Simulation summary

Si3GeO8 [#47] / DFT (r2SCAN) (remark: without LO-TO splitting) / highest zone-center phonon 946 cm-1
B3N2As [#119], at 7.5 GPa / DFT (r2SCAN) (remark: without LO-TO splitting) / highest zone-center phonon 1034 cm-1
Sr2SeTe [P4/mmm] / ωB97X / calculated band gap 6.98 eV
half-Heusler TiIrSb [F-43m] / MGGAC / electron effective mass 0.68 m_e
CsRbLi2S2 [P4mm] / PET-OMat-S (machine-learned potential) / shear modulus (Hill average) 13.08 GPa / Young's modulus (Hill average) 31.61 GPa / elastic constant C11 40.94 GPa / elastic constant C12 12.32 GPa / elastic constant C13 11.90 GPa / elastic constant C33 19.32 GPa
antifluorite magnesium methanide, +2.25% biaxial strain in the (110) plane, other dimensions held / DFT (r2SCAN) / energy relative to the unstrained cell 9.941 meV/atom / mean in-plane stress, positive in tension 5.045 GPa
Li2CaLa3Co3Cu3 [C2] / DFT (LDA) / density of states within about 0.4 eV of the Fermi level 0.668 states/eV per atom
La4CuIn3 [#25], +0.5% uniaxial strain along [010] / DFT-PBEsol (remark: without LO-TO splitting) / highest zone-center phonon 170 cm-1
VPd3 [Pm-3m] / SevenNet-l3i5 (machine-learned potential) / bulk modulus 178 GPa [measured: VPd3 (I4/mmm): bulk modulus = 180.3 GPa (ultrasonic sound velocities at 10 MHz)]
NiPt [#166], +0.75% biaxial strain in the (10-10) plane / DFT (r2SCAN) / volume 13.5 Å³/atom
Ag10InSn [#12], +1.5% biaxial strain in the (001) plane / PET-OMat-S (machine-learned potential) / energy relative to the unstrained cell 0.917 meV/atom / mean in-plane stress, positive in tension 0.465 GPa
Ge3Si2C [#44] / DFT (r2SCAN) / density of states within about 0.4 eV of the Fermi level 0.043 states/eV per atom
Y3GaO6 [#36] / N12 / calculated band gap 4.11 eV [measured: band gap = 5.49 eV (powder, UV-visible absorption)]
Z-phase TaCrN / PBEsol+DMFT / largest lasting moment of a d shell in the paramagnet 0.062 μB / largest instantaneous moment of a d shell 1.872 μB / mass enhancement of the quasiparticles 1.196
ZrSnPtTe6 [#8] / HSE06+D3(BJ) / calculated band gap 0.00 eV
anti-CdI2-type dititanium monoxide / DFT (r2SCAN) / formation energy -1.99 eV/atom